According to PBEsol, BaSrTa2N2O4 in I4mm, no. 107 has a formation energy of -2.44 eV/atom.
According to PBEsol, intermetallic RbZnBi in P-6m2, no. 187 has a volume of 35.4 Å³/atom.
At the r2SCAN level, WMo in C2/m (on the lattice of TaMo) shows an electron-phonon coupling constant λ of 0.353 and an electrons' mean free path at 300 K of 13.24 nm.
At the r2SCAN level, the hafnium zinc aluminum silicide Hf3ZnAl3Si2 in P-62m, no. 189 shows a resistivity at 300 K of 74.1 μΩ cm.
According to HSE06, RbLiWO4 in I-4 (-3.6% uniaxial strain along [001]) (remark: without LO-TO splitting) has a highest zone-center phonon of 985 cm-1.
According to HISS, RuTi3CN in Amm2, no. 38 (on the lattice of HfTi3CN) has a calculated band gap of 0.00 eV.
When S (orthorhombic (rhombic), Fddd) at ambient pressure is measured, the highest zone-centre phonon is 473 cm⁻¹ (polycrystal, 300 K, Raman-active Ag internal mode, Raman scattering). At the HSE06+D3 level, sulfur in Cmme, no. 67 (at 8 GPa) (remark: without LO-TO splitting) shows a highest zone-center phonon of 797 cm-1.
According to MS-B86bl, intermetallic Cu5Ag in F-43m, no. 216 has a volume of 12.8 Å³/atom.
At the HSE06 level, Zn7S6Se in R3m, no. 160 shows a calculated band gap of 2.75 eV.
According to LDA, the cadmium zinc sulfide CdZn2S3 in Cc, no. 9 (at 4 GPa) has a volume of 19.6 Å³/atom.
At the r2SCAN level, the tin silicide SnSi5 in I-4m2, no. 119 (+1.5% uniaxial strain along [001]) shows a mean transverse strain of -0.398 %.
At the r2SCAN level, KAcTe2 in R-3m shows a lattice constant a of 4.850 Å, a lattice constant c of 24.59 Å, a density of 5.184 g/cm³, a mean distance to the nearest neighbour of 3.414 Å and a mean distance from K to its 6 nearest neighbours of 3.595 Å.
At the optB88-vdW level, ScAlN2 in R-3m shows a volume of 9.9 Å³/atom.
When Fe0.5Ni0.5 (alloy, Fm-3m) is measured, the saturation moment per atom is 1.65 μB (magnetisation). At the HSE06 level, tetrataenite (NiFe) (remark: doubtful: it relaxed to a cell whose proportions differ from the given one's by over 8%) shows a magnetic moment of 2.06 μB/atom.
According to MACE-MPA-0 (machine-learned potential), intermetallic CuAuSn in I4/mmm, no. 139 (+4.5% uniaxial strain along [110]) (remark: without LO-TO splitting) has a highest zone-center phonon of 162 cm-1.
At the PBEsol level, intermetallic Zr5Al in Cmmm, no. 65 shows a shear modulus (Hill average) of 35.35 GPa, a Young's modulus (Hill average) of 95.06 GPa, a Poisson's ratio (Hill average) of 0.344, a longitudinal speed of sound in a polycrystal of 4.841 km/s, a transverse speed of sound in a polycrystal of 2.358 km/s and an elastic Debye temperature of 285.7 K.
At the SevenNet-l3i5 (machine-learned potential) level, Sc4Sb3Se in Pm-3m, no. 221 shows a lowest optical phonon at the zone centre (negative if imaginary) of -49.97 cm⁻¹.
At the PBEsol level, intermetallic Be5Cu in F-43m, no. 216 shows a volume of 8.4 Å³/atom.
At the r2SCAN level, Fr2LuAgI6 in Fm-3m shows a density of 5.677 g/cm³, a mean distance to the nearest neighbour of 3.238 Å, a lattice constant a of 12.04 Å and a mean distance from I to its 2 nearest neighbours of 3.009 Å.
At the HSE12s level, VGeS4 in I41md, no. 109 shows a calculated band gap of 0.00 eV.
At the rVV10 level, carbon disulfide in Pa-3, no. 205 shows a volume of 25.6 Å³/atom.
At the r2SCAN level, TaZn2Sb in I-4m2 shows a density of states within about 0.2 eV of the Fermi level of 0.162 states/eV per atom, a mean Fermi velocity of 3.799 10⁵ m/s, a Drude plasma energy (mean over directions) of 2.575 eV, a Drude plasma energy (in the basal plane) of 2.793 eV, a Drude plasma energy (along c) of 2.071 eV and a resistivity times mean free path, ρλ (mean over directions) of 41.14 10⁻¹⁶ Ω m².
Measurements on H2CdO2 (P-3m1) find a band gap of 4.45 eV (nanostructure, 40 nm, optical absorption). At the GW (G₀W₀@PBEsol) level, H2CdO2 in Cm, no. 8 (+3% biaxial strain in the (001) plane, other dimensions held) shows a calculated band gap of 3.27 eV.
Experiment gives ZnSnO3 (R-3) an optical gap of 3.7 eV (at an unstated temperature, by optical absorption). At the HSE06 level, zinc metastannate in R32, no. 155 shows a calculated smallest direct gap of 3.090 eV.